* W5Mo2 [#12], under biaxial strain of -0.8% in the (010) plane: DFT-PBE average volume per atom 16 Å^3/atom
* TiAs [P63/mmc]: DFT-PBE length of lattice vector a 3.651 Å, lattice constant c 12.10 Å, ρ 5.841 g/cm³, average distance from each atom to its closest neighbor 2.568 Å, shortest As–neighbor distance in the first coordination shell 2.541 Å, maximum distance from As to its first-shell neighbors 2.649 Å [measured: a = 3.64, c = 12.06 Å (powder)]
* MnFeNi6 [P4/mmm], -2.25% biaxial strain in the (110) plane, other dimensions held: DFT-PBEsol average distance from each atom to its closest neighbor 2.415 Å, shortest Mn–neighbor distance in the first coordination shell 2.417 Å, maximum distance from Mn to its first-shell neighbors 2.472 Å
* BaSrZr2O6 [#123], at p = 12 GPa: GW (G₀W₀@PBE) calculated electronic band gap 4.9 eV
* Na2HgCl3 [#164]: WC average volume per atom 23 Å^3/atom
* anti-NiAs-type NbN, -1% axial strain in the [0001] direction: PET-OMAD-S (machine-learned potential) E_strained − E_unstrained 1.478 meV atom⁻¹, stress along the uniaxial loading direction (positive for tension) -4.357 GPa
* PdNi6Al [#123], under biaxial strain of -0.8% in the (001) plane: DFT-PBEsol average volume per atom 11 Å^3/atom
* LiSbZr2O6 [#12]: DFT (LDA) (remark: doubtful) harmonic average of the effective mass of holes over crystal directions 2.609 mₑ